| Crystal | Symmetry | Case | Functional | Result | measured |
|---|---|---|---|---|---|
| ErPO4 | #141 | - | DFT (r2SCAN) | mean atomic volume 11.6 Å3/atom | volume 11.73 Å³/atom (diffraction) |
| SrCuSi | #194 | - | r2SCAN+rVV10 | ΔH_f -0.38 eV per atom | - |
| SrZnF4 | I41/amd | - | DFT (r2SCAN) | crystal density 3.81 g/cc; energy relative to competing phases 66 meV atom⁻¹; atomisation energy per atom 4.48 eV per atom | - |
| Ba3ErRhO6 | #167 | - | DFT (r2SCAN) | mean specific surface energy of the Wulff polyhedron 1.01 J m⁻²; Wulff area ratio A_{hkl}/A_total for the dominant form 55 %; flatness of the Wulff polyhedron 1; elongation of the equilibrium crystal habit 1.66; sphericity of the Wulff shape 0.91; formation energy E_f of 5 nm NPs -2.656 eV per atom | - |
| HfW2O8 | #164 | - | r2SCAN, averaged at 300 K | avg. m_h* 4.69 m_e | - |
| HgMo6S8 | #148 | (11-20) facet | DFT (r2SCAN) | surface energy 0.56 J m⁻² | - |
| TiN on 1.8 nm HfO2 and 0.78 nm SiO2, cap plane with 1 Y | - | - | PBEsol interface lineup with HSE06 oxide band edges | Φ_m,eff 3.84 eV | - |
| Si: silicon with 2 Cu and 1 H added, and 1 Si removed, in charge state +1, structure 18c901 | - | - | DFT (r2SCAN) | energy relative to the starting structure -1.61 eV | - |